Simulation summary

[DFT-PBEsol] ZrGeO4 (zirconium germanate) (Cmmm, #65) (remark: without LO-TO splitting): ω_max(Γ) = 781 cm⁻¹; vs expt.: ZrGeO4 (I41/a): highest zone-centre phonon 802 cm⁻¹ (powder, Raman spectroscopy)
[DFT (r2SCAN)] WVAs2Cl2 (P-6m2): calculated E_gap = 0.0 eV
[DFT-PBE] LiBiBr4, two-dimensional crystal, biaxial in-plane strain ε = +1%: ionization potential = 7.1 eV
[PET-OMAD-S (machine-learned potential)] ZrC (zirconium carbide) (R-3m, #166): volume per atom = 17 Å^3/atom; vs expt.: ZrC (Fm-3m): volume 12.98 Å³/atom (298 K, diffraction)
[DFT-PBEsol] LiScO2 (lithium scandate) (Pnma, #62): bulk modulus = 98 GPa
[DFT-PBE] TiRuIrAl (P4mm): wavenumber of the lowest-lying optical phonon at the Brillouin zone centre (negative if imaginary) = 138.5 cm⁻¹
[DFT-PBEsol] MgZnPI (P3m1), at 2 GPa (remark: without LO-TO splitting): ω_max(Γ) = 417 cm⁻¹
[DFT (r2SCAN)] SrCaHf2O6 (I-42m): hole eff. mass (directional harmonic avg.) = 0.925 mₑ
[DFT-PBE] elpasolite-type Cs2AgInF6, +1.5% uniaxial deformation along [001]: calculated E_gap = 2.0 eV
[DFT-PBE] SnCdSeTe (P4/mmm, #123), lattice parameters set to SnGeSeTe values (remark: without LO-TO splitting): ω_max(Γ) = 124 cm⁻¹
[MS2] Ge4Si (I-4m2, #119): volume per atom = 22 Å^3/atom
[HSE06@PBE] LuTa3O9 (P21/m, #11), under biaxial strain of -0.75% in the (100) plane: calculated minimum direct band gap = 5.489 eV
[HSE06@PBE] SnSi2Ge3 (Cc, #9): calculated minimum direct band gap = 1.106 eV
[DFT-PBEsol] In2Ga2AlP5 (Cm): smallest first-neighbour distance of phosphorus = 2.342 Å, longest P bond length in the first coordination shell = 2.547 Å
[DFT-PBEsol] NbVO4 (Cmmm, #65), ε = +2.25% along [001], all other strain components zero: electronic density of states near the Fermi level (within about 0.2 eV) = 0.633 states/eV per atom, spin polarization P close to the Fermi level = 85.86 %, largest on-site spin moment = 1.572 μ_B, total energy per atom referenced to zero strain = 5.760 meV atom⁻¹, stress along the uniaxial loading direction (positive for tension) = 7.585 GPa
[DFT-PBE] FeNiCdZn (Pmm2, #25), under biaxial strain of +1.2% in the (001) plane: lattice parameter a = 2.788 Å, b-axis lattice constant = 4.425 Å, length of lattice vector c = 4.715 Å, crystallographic density Dx = 8.345 g/cm³, mean nearest-neighbour (NN) spacing = 2.636 Å, smallest first-neighbour distance of nickel = 2.563 Å
[SevenNet-l3i5+D3(BJ) (machine-learned potential)] BaPbTi2O6 (Imm2, #44): volume per atom = 13 Å^3/atom
[PBE+D3(BJ)] InGa5Al2Se8 (P3m1, #156): lattice parameter a = 3.795 Å, length of lattice vector c = 32.25 Å, crystallographic density Dx = 4.744 g/cm³, mean nearest-neighbour (NN) spacing = 2.494 Å, smallest first-neighbour distance of gallium = 2.452 Å, longest Ga bond length in the first coordination shell = 2.612 Å
[DFT-PBE] RbInZr2O6 (I-42m, #121): calculated minimum direct band gap = 1.665 eV
[DFT (r2SCAN)] Ta3NbC4 (Cmmm, #65): lattice parameter a = 6.325 Å, b-axis lattice constant = 8.931 Å, length of lattice vector c = 3.165 Å, crystallographic density Dx = 12.70 g/cm³, mean nearest-neighbour (NN) spacing = 2.228 Å
[DFT-PBE] Pt3GeSe4, sheet (remark: doubtful): ionization potential = 5.5 eV
[DFT-PBE] W2TeS6O3 (Cmmm, #65): electronic density of states near the Fermi level (within about 0.4 eV) = 0.512 states/eV per atom
[DFT-PBE] Mg5CuO6 (C2/m, #12): electronic density of states near the Fermi level (within about 0.4 eV) = 0.190 states/eV per atom, spin polarization P close to the Fermi level = -83.33 %, largest on-site spin moment = 0.595 μ_B
[vdW-DF2] WSeTe, two-dimensional crystal: WF = 5.1 eV